Simulation summary

Task: estimate the r²SCAN result for LiTaN2 (space group I-42d, No. 122).
Answer: computed band gap 2.4 eV

Task: estimate the r²SCAN result for Sc2HfNbGe2 (space group P-4m2, No. 115) (fixed Sc2TiNbGe2 cell).
Answer: computed band gap 0.0 eV

Q: What does HSE give for NiNb (space group P21/m, No. 11) (remark: without LO-TO splitting)?
A: The highest zone-center phonon is 263 cm⁻¹.

Q: What does PET-OMAD-S (machine-learned potential) give for Cd4SnS5 (space group I4/mmm)?
A: The lowest optical phonon at the zone centre (negative if imaginary) is 37.76 cm⁻¹.

When AgAlO2 (Pna21) is measured, a = 5.431, b = 6.98, c = 5.375 Å (diffraction, on the paper's own axes).
Q: What does r²SCAN give for silver aluminate (AgAlO2) (space group Pna21, No. 33) (-3.6% equibiaxial strain in (001))?
A: The lattice constant a is 5.199 Å, the lattice constant b is 6.719 Å, the lattice constant c is 5.602 Å, the density is 5.663 g/cm³, the mean distance to the nearest neighbour is 1.891 Å and the shortest distance from O to its first shell of neighbours is 1.748 Å.

Task: estimate the r²SCAN result for Y2ZrO5 (space group Cmc21, No. 36) (fixed Bi2ZrO5 cell).
Answer: lowest optical phonon at the zone centre (negative if imaginary) 41.43 cm⁻¹, mean electronic relative permittivity 3.634 and long-wavelength refractive index (mean over directions) 1.906

Q: What does LDA give for MgWRh2 (space group P4/mmm, No. 123) (+3% equibiaxial strain in (100))?
A: The density of states within about 0.2 eV of the Fermi level is 0.684 states/eV per atom.

Experimentally, unstrained BaAg2Sn2 (I4/mmm) has a volume of 26.26 Å³/atom (diffraction).
Task: estimate the PET-OMAD-S (machine-learned potential) result for BaAg2Sn2 (space group I4/mmm, No. 139) (-0.75% equibiaxial strain in (100)).
Answer: volume 26 Å³ per atom